DFT results

| formula | symmetry | experiment | theory | volume [Å³/atom] |
|---|---|---|---|---|
| zinc-blende gallium(III) arsenide | - | volume 22.59 Å³/atom (diffraction) | PBEsol | 23 |
| Pd(IO$_{3}$)$_{2}$ (palladium(II) iodate) | Pbca | volume 14.76 Å³/atom (293 K, diffraction) | r²SCAN | 15 |
| B20 cobalt monosilicide | - | - | optB88-vdW | 11 |
| Hg$_{3}$AsS$_{4}$Cl | P6$_{3}$mc | - | LAK | 26 |
| beta-MnS | F-43m | volume 21.95 Å³/atom (diffraction) | HSE06 | 22 |
| millerite (nickel monosulfide) | - | volume 13.96 Å³/atom (diffraction) | MACE-MPA-0 (a learned potential that was trained on PBE), at its own relaxed structure and not DFT's | 14 |
| BiTeI (bismuth telluride iodide) | P3m1 | - | HSE06 | 41 |
| alpha-manganese sulphate | - | volume 12.09 Å³/atom (diffraction) | LDA | 11 |